First-principles data

Task: estimate the HISS+SOC result for 2H-WS$_2$ in P6$_3$/mmc, no. 194.
Answer: computed smallest direct gap 2.093 eV
In the lab, it shows a smallest direct gap of 1.97 eV (spectroscopic ellipsometry).

Task: estimate the SCAN result for trigonal MgZnO$_2$ in P3m1, no. 156 (ε$_{biax}$ = -1% in the (0001) plane).
Answer: computed smallest direct gap 2.055 eV
In the lab, MgZnO2 (alloy, P63mc) shows a band gap of 4.5 eV (film).

Q: What does HSE06+D3 give for Cu2SnBr6 in R-3?
A: The computed smallest direct gap is 1.635 eV.

Q: What does RS-DDH give for Ca2SnF8 in C2/m (on the lattice of Sr2SnF8)?
A: The computed smallest direct gap is 10.01 eV.

Task: estimate the SOGGA11-X result for monoclinic La$_3$YO$_8$ in Cm, no. 8.
Answer: computed smallest direct gap 7.703 eV

Q: What does PBEsol give for tetragonal Fr$_2$CaCl$_4$ in I4/mmm, no. 139?
A: The computed smallest direct gap is 4.858 eV.

Q: What does DD-r²SCANH give for columbite TiO$_2$ (ε$_{biax}$ = -1% in the (001) plane)?
A: The computed smallest direct gap is 4.363 eV.
Experimentally, unstrained TiO2 (anatase, I41/amd) has a smallest direct gap of 3.5 eV.

Task: estimate the LDA (VWN) result for β-HfNBr.
Answer: computed smallest direct gap 2.299 eV

Q: What does vdW-DF-cx give for Al4P2AsSb in Amm2?
A: The computed smallest direct gap is 0.614 eV.

Task: estimate the r²SCAN+D3(BJ) result for TiGeSi2O8 in Immm (+1.6% biaxial strain in the (001) plane).
Answer: computed smallest direct gap 2.136 eV

Task: estimate the HSE12s result for trigonal GaSc$_3$N$_3$As in P3m1, no. 156.
Answer: computed smallest direct gap 0.224 eV

Task: estimate the PBEsol result for chalcopyrite AgInS2 in I-42d (-3% biaxial strain in the (001) plane).
Answer: computed smallest direct gap 0.303 eV
As measured, unstrained AgInS2 (chalcopyrite, I-42d) has a band gap of 1.9 eV (298 K, low-temperature form).

Q: What does B1WC give for Mg2Zn2Se3Te in Pm?
A: The computed smallest direct gap is 2.348 eV.

Task: estimate the B3LYP result for orthorhombic BaO$_2$ in Cmcm, no. 63 (uniaxial [010] strain of -3.6%).
Answer: computed smallest direct gap 4.730 eV

Q: What does HSE06 give for orthorhombic SnSi$_7$ in Pmm2, no. 25?
A: The computed smallest direct gap is 0.960 eV.

Task: estimate the HSE06 result for CuInO2 in Pna21.
Answer: computed smallest direct gap 0.975 eV

Q: What does HSE06+D3 give for gamma-GaSe in R3m (+3% shear strain between [11-20] and [1-100])?
A: The computed smallest direct gap is 1.891 eV, the energy relative to the unstrained cell is 2.249 meV/atom and the shear stress is 1.148 GPa.
Measurements on unstrained GaSe (R3m) find a band gap of 2.0 eV.

Q: What does HSE06 give for tetragonal KBaOH in P4/nmm, no. 129?
A: The computed smallest direct gap is 2.123 eV.

Task: estimate the TASK result for tetragonal GeSiO$_4$ in I4$_1$md, no. 109.
Answer: computed smallest direct gap 5.037 eV

Q: What does evGW0@r²SCAN give for rhombohedral Sc$_3$Al$_2$N$_5$ in R$\bar{3}$m, no. 166 (ε$_{biax}$ = +3% in the (0001) plane)?
A: The computed smallest direct gap is 3.153 eV.

Q: What does evGW0@r²SCAN give for rhombohedral NaAlS$_2$ in R$\bar{3}$m, no. 166?
A: The computed smallest direct gap is 4.906 eV.

Q: What does HISS+SOC give for tetragonal BeCuAgGeS$_4$ in I$\bar{4}$, no. 82 (keeping the BeCuAgGeSe$_4$ lattice)?
A: The computed smallest direct gap is 1.694 eV.

Q: What does DD-RSH-CAM give for BaSiF6 in R-3?
A: The computed smallest direct gap is 14.69 eV.

Task: estimate the DD-PBE0 result for rhombohedral Ti$_2$Ru$_3$Bi$_2$ in R3m, no. 160 (keeping the Ti$_2$Ru$_3$Sb$_2$ lattice).
Answer: computed smallest direct gap 0.929 eV